crystal & symmetry & method & V/N [Å3/atom] & observed \\
\hline
CsLa2Pa2As5 & R-3m & PBE & 30.0 & - \\
PaHfTc2 & Fm-3m & r²SCAN+rVV10 & 18.5 & - \\
full-Heusler Ru2VSi & - & PBE & 13.1 & - \\
Na6AuSc5O12 & P-1 & r2SCAN & 11.9 & - \\
Pb3TiO6 & R3 & r²SCAN+rVV10 & 13.6 & - \\
Os2BeSi2 & I4/mmm & r2SCAN & 12.2 & - \\
TiRh & P4/mmm & r²SCAN+rVV10 & 14.6 & volume 14.95 Å³/atom (diffraction) \\
CsSb4O6Cl & P6/mmm & optB86b-vdW & 23.0 & - \\
BaTh2Au2Si4 & P-6m2 & PBE & 23.4 & - \\
Na4TeI2 & R-3m & r²SCAN+rVV10 & 36.3 & - \\
B2AsP & I-42d & r²SCAN+rVV10 & 12.6 & - \\
TlCaCl3 & Cmcm & r²SCAN+rVV10 & 27.6 & - \\